Computed values

V2FePt9 (P4/mmm, No. 123) was studied in BLYP, where its magnetic moment equals 0.54 μB/atom.
Within DFT (LDA), Fe3Pt (P4/mmm, No. 123) is found to have a magnetic moment of 2.13 μB/atom. Experimentally, Fe0.75Pt0.25 (Pm-3m) has a saturation moment per atom of 2.15 μB.
Within PBEsol+U+SOC, BeMnO2 (I-42d, No. 122) (remark: not the ground state) is found to have a magnetic moment of 1.25 μB/atom.
Within BEEF-vdW, IrSi4O10 (P4/ncc, No. 130) (fixed CoSi4O10 cell) is found to have a magnetic moment of 0.20 μB/atom.
HfCr2N (Cm, No. 8) was studied in DFT-PBEsol (remark: doubtful), where its magnetic moment equals 0.10 μB/atom.
Within DFT-PBEsol, ErAuAg4 (F-43m, No. 216) (remark: not the ground state) is found to have a magnetic moment of 0.42 μB/atom.
Within DFT-r2SCAN, VMnAl2 (P4/mmm, No. 123) (under biaxial strain of -1.5% in the (001) plane) is found to have a magnetic moment of 0.82 μB/atom.
Ca2Co3Ge2 (Pmma, No. 51) was studied in DFT-PBE, where its magnetic moment equals 0.46 μB/atom.
C8H28F6N2O4V2 (P-1, No. 2) (under 1 GPa pressure) was studied in HSE06+D3(BJ), where its magnetic moment equals 0.04 μB/atom.
Within DFT-r2SCAN, FeNi6Sb (P4/mmm, No. 123) is found to have a magnetic moment of 0.74 μB/atom.
Ca2CoAlO6 (C2/m, No. 12) was studied in vdW-DF2, where its magnetic moment equals 0.20 μB/atom.
Within PBEsol+SOC, Ba3Fe2GeO9 (P-3m1) is found to have a magnetic moment of 0.53 μB/atom.
NbTaTi2O8 (C222) was studied in LAK, where its magnetic moment equals 0.16 μB/atom.
ReHfSe4 (Cmmm, No. 65) was studied in DFT-r2SCAN, where its magnetic moment equals 0.30 μB/atom.
Mg2Mn2S3Te (R3m, No. 160) was studied in PBEsol+SOC, where its magnetic moment equals 1.25 μB/atom.
Mn3Co5Pd2 (P3m1, No. 156) was studied in DFT-PBEsol, where its magnetic moment equals 0.55 μB/atom.
Within DFT-r2SCAN, ErZrBi (P4/nmm) (at 3 GPa) is found to have a magnetic moment of 0.89 μB/atom.
Within DFT-HSE06, CoGe2F6 (P-1, No. 2) (fixed CrGe2F6 cell) is found to have a magnetic moment of 0.33 μB/atom.
Within DFT-HSE06, Mo4MnGaSe8 (F-43m, No. 216) (-3% biaxial strain in (111), no Poisson relaxation) is found to have a magnetic moment of 0.29 μB/atom.
Within PBEsol+SOC, Nd2O3 (P-3m1, No. 164) is found to have a magnetic moment of 1.18 μB/atom.
SrMg2NiF8 (P2/m) (spins 120° spiral) was studied in DFT-HSE06, where its magnetic moment equals 0.00 μB/atom.
Ni5Si (C2/m, No. 12) was studied in WC, where its magnetic moment equals 0.11 μB/atom.
Within GAM, Mn2Pd3Ni3 (Pmmm, No. 47) is found to have a magnetic moment of 1.36 μB/atom.
Within DFT-PBEsol, Mn3Ge (Pm-3m, No. 221) (uniaxial strain ε = -1.5% along [001]) is found to have a magnetic moment of 1.25 μB/atom. Experimentally, unstrained Mn3Ge (D0_22, I4/mmm) has a saturation moment per atom of 0.23 μB (298 K, composition Mn3.4Ge).
Within DFT-PBEsol, Ti5MoFe6 (Immm, No. 71) is found to have a magnetic moment of 0.12 μB/atom.
Within PBEsol+SOC, NiGaSi2O6 (R3) is found to have a magnetic moment of 0.11 μB/atom.
MnGe (Pm-3m) (on the lattice of MnSi) was studied in DFT-r2SCAN, where its magnetic moment equals 0.41 μB/atom. As measured, unstrained MnGe (B20, P213) has a saturation moment per atom of 0.95 μB (in a saturating field, 5 K, approximate; field-induced technical saturation above about 13 T, helimagnet, magnetization curves).
FeGaO4 (I41md, No. 109) (+1.6% biaxial strain in (001), no Poisson relaxation) was studied in HSE12s, where its magnetic moment equals 0.00 μB/atom.
CoNiAl2 (Fm-3m, No. 225) was studied in PBEsol+SOC, where its magnetic moment equals 0.10 μB/atom.
stannite-type CuMn2InSe4 (I-42m, No. 121) (uniaxial strain ε = +0.5% along [110]) was studied in DFT-r2SCAN, where its magnetic moment equals 0.00 μB/atom.
Within r2SCAN+rVV10, CrMn2I6 (C2/m, No. 12) (+1% biaxial strain in (001), no Poisson relaxation) is found to have a magnetic moment of 1.56 μB/atom.
Within DFT-HSE06, La2CuN3 (Immm, No. 71) (+2.4% biaxial strain in (100), no Poisson relaxation) is found to have a magnetic moment of 0.04 μB/atom.